{"formula": "hexagonal Ni3Sn", "case": "lutetium dopant on a tin site, on 1 of 6 sublattice sites", "xc": "optB88-vdW", "density of states within about 0.4 eV of the Fermi level [states/eV per atom]": 0.926}
{"formula": "ZrSnS2Te2", "sg": "P3m1", "case": "gallium dopant on a tin site (next to 6 S), on 1 of 8 sublattice sites", "xc": "rVV10", "substitution energy [eV]": 0.04}
{"formula": "TiTa (001)", "sg": "P4/nmm", "case": "19.3-Å-thick slab", "xc": "vdW-DF3-opt1", "density of states within about 0.2 eV of the Fermi level [states/eV per atom]": 1.645}
{"formula": "Sr2Au4InGa3", "sg": "P-4m2", "case": "neutral gold interstitial, 30-atom host supercell", "xc": "mBEEF", "density of states within about 0.4 eV of the Fermi level [states/eV per atom]": 0.389}
{"formula": "Pd3Se4", "sg": "C2/m", "xc": "HSE12s", "density of states within about 0.2 eV of the Fermi level [states/eV per atom]": 0.357}
{"formula": "HgGa2S2Se2", "sg": "P1", "case": "cadmium dopant on a mercury site, on 1 of 5 sublattice sites", "xc": "DFT (r2SCAN)", "lattice constant a [Å]": 5.684, "lattice constant b [Å]": 5.721, "lattice constant c [Å]": 6.586, "mean distance from the doped site to its 4 nearest neighbours [Å]": 2.599, "change in volume per atom [%]": -0.042}
{"formula": "K2PtH4", "sg": "P42/mnm", "xc": "hybrid DFT (HSE06)", "lattice constant a [Å]": 5.619, "lattice constant c [Å]": 8.210, "density [g/cm³]": 3.553, "mean distance to the nearest neighbour [Å]": 1.988, "shortest distance between two atoms [Å]": 1.648, "observed": "a = 5.582, c = 8.085 Å (diffraction)"}
{"formula": "Ni12AgSn3", "sg": "P4/mmm", "xc": "DFT-PBEsol", "elastic constant C13 [GPa]": 156.2, "elastic constant C33 [GPa]": 255.8, "elastic constant C44 [GPa]": 105.0, "largest spin moment on one atom [μB]": 0.441, "Poisson's ratio (Hill average)": 0.321}